At the DFT-LDA level, Cu2SbBr [P3m1, no. 156] (0.5 GPa) shows a theoretical band gap of 0.00 eV. At the B3LYP level, ordered YScAl0.5In1.5N4 [P2, no. 3] (+1.5% strain along [001], no Poisson relaxation) shows a theoretical band gap of 2.41 eV. According to DFT (PBE), cubic SrHfO3 [Pm-3m] has a theoretical band gap of 3.75 eV. When it is measured, the band gap is 6.1 eV (cubic perovskite). At the DFT (PBEsol) level, rammelsbergite (NiAs2) [Pnnm, no. 58] ((001) in-plane biaxial strain of +1.6%) shows a theoretical band gap of 0.00 eV. Experimentally, unstrained NiAs2 (β, rammelsbergite, marcasite type, Pnnm) has a band gap of 0.05 eV (ceramic, thermal gap, approximate, from data at 400-500 K, resistivity vs temperature). At the B3PW91 level, Ge2Si [C2/m, no. 12] ((001) in-plane biaxial strain of +0.5%) shows a theoretical band gap of 1.38 eV. At the HSE06 hybrid DFT level, BaPbTeSe [R3m, no. 160] shows a theoretical band gap of 1.99 eV. According to r²SCAN0, ordered Sc0.5In0.25Al0.25N [Pmmm, no. 47] ((001) in-plane biaxial strain of +1.5%) has a theoretical band gap of 3.06 eV. At the GW (G₀W₀@PBE) level, GaAs shows a theoretical band gap of 0.98 eV. Measurements on it find a band gap of 1.42 eV (zincblende, 300 K, spectroscopic ellipsometry). According to HSE06 hybrid DFT, Y2BiNbO7 [Imma, no. 74] has a theoretical band gap of 3.09 eV. According to HSE06@PBE, hexagonal CdS ((0001) in-plane biaxial strain of +2%) has a theoretical band gap of 2.05 eV. Measurements on unstrained CdS (hexagonal, P63mc) find a band gap of 2.42 eV. According to HSE06@PBE, MgSiSb2 [Pna21, no. 33] has a theoretical band gap of 1.24 eV. According to HSE06 hybrid DFT, a sheet of MoS2 (+1% biaxial strain in its plane) has a theoretical band gap of 2.15 eV.